DFT results

HSE06 predicts that GaCu₂BS₄ (I4̄, No. 82) has a theoretical minimum vertical gap between the valence and conduction bands of 3.05 eV.
HSE06 gives Cu2MnI4 (I-42m) a theoretical minimum vertical gap between the valence and conduction bands of 3.28 eV.
HSE06 gives CuRa₂TeO₆ (I4/mmm, No. 139) a theoretical minimum vertical gap between the valence and conduction bands of 2.93 eV, a density of 8.56 g/cm³ and a signed distance to the hull of all other phases (positive above) of 35 meV atom⁻¹.
HSE06 gives SnAg₂F₇ (C2/c, No. 15) a theoretical minimum vertical gap between the valence and conduction bands of 0.78 eV.
HSEsol gives Sr₂OTe (P4/nmm, No. 129) a theoretical minimum vertical gap between the valence and conduction bands of 2.70 eV and a density of 5.04 g/cm³.
HSE06 predicts that wurtzite-derived Mg₂SbN₃ (Cmc2₁, No. 36) has a theoretical minimum vertical gap between the valence and conduction bands of 2.70 eV and a theoretical fundamental gap including spin–orbit effects of 2.70 eV.
HSE06 gives In₂MgGeN₄ (I4̄, No. 82) a theoretical minimum vertical gap between the valence and conduction bands of 1.98 eV.
HSE06 predicts that LiAl2Te3I (Cm) has a theoretical minimum vertical gap between the valence and conduction bands of 2.69 eV.
HSE06 gives Cr₂HgSe₃S (Imm2, No. 44) a theoretical minimum vertical gap between the valence and conduction bands of 0.74 eV.
HSE06 gives Sr4CaCl10 (Immm) a theoretical minimum vertical gap between the valence and conduction bands of 6.66 eV.
HSE06 gives Y₃Sr₂Ba₄Sb₃O₁₈ (P1, No. 1) a theoretical minimum vertical gap between the valence and conduction bands of 5.69 eV and a theoretical fundamental gap including spin–orbit effects of 5.70 eV.
HSE06 predicts that Hf₃Lu₄O₁₂ (P1̄, No. 2) has a theoretical minimum vertical gap between the valence and conduction bands of 6.14 eV.
HSE06 gives MgZr(PO₄)₂·4H₂O (P1̄, No. 2) a theoretical minimum vertical gap between the valence and conduction bands of 6.48 eV.
r2SCAN+U gives CaCu2V2O8 (P-1) a theoretical minimum vertical gap between the valence and conduction bands of 2.17 eV.
HSE06 predicts that FeSi-type RuSi has a theoretical minimum vertical gap between the valence and conduction bands of 0.83 eV, a density of 8.35 g/cm³ and a signed distance to the hull of all other phases (positive above) of -105 meV atom⁻¹. When RuSi (P213) is measured, the band gap is 0.26 eV (electrical transport) and the density is 8.3 g/cm³ (cubic, T^4).
HSE06 predicts that SrAsF₅ (Pbcm, No. 57) has a theoretical minimum vertical gap between the valence and conduction bands of 6.90 eV.
HSE06 predicts that Bi₄SnPo₇ (P3̄m1, No. 164) has a theoretical minimum vertical gap between the valence and conduction bands of 0.08 eV.
HSE06 predicts that RuLi₂O₃ (C2/m, No. 12) has a theoretical minimum vertical gap between the valence and conduction bands of 1.48 eV, a density of 5.03 g/cm³ and a signed distance to the hull of all other phases (positive above) of -29 meV atom⁻¹. Experimentally, RuLi2O3 (monoclinic dimerized honeycomb (valence bond crystal), P21/m) has a band gap of 0.11 eV (single crystal, 300 K, infrared reflectance with Tauc-Lorentz fit).
HSE06 gives InCuTeS (I2₁2₁2₁, No. 24) a theoretical minimum vertical gap between the valence and conduction bands of 0.81 eV and a theoretical fundamental gap including spin–orbit effects of 0.68 eV.
HSE06 predicts that Cd5Se4S (P3m1) has a theoretical minimum vertical gap between the valence and conduction bands of 1.57 eV and a theoretical fundamental gap including spin–orbit effects of 1.44 eV.
HSE06 gives Al₄Y₂Sr₆O₁₅ (P2/c, No. 13) a theoretical minimum vertical gap between the valence and conduction bands of 5.82 eV.
HSE06 predicts that SnInCuSe₄ (I4̄, No. 82) has a theoretical minimum vertical gap between the valence and conduction bands of 1.26 eV.
HSE06 gives Be₂ZnSe₃ (Cc, No. 9) a theoretical minimum vertical gap between the valence and conduction bands of 3.83 eV and a theoretical fundamental gap including spin–orbit effects of 3.40 eV.
HSE06 gives Ba2SrTeO6 (R-3) a theoretical minimum vertical gap between the valence and conduction bands of 5.41 eV and a theoretical fundamental gap including spin–orbit effects of 5.29 eV.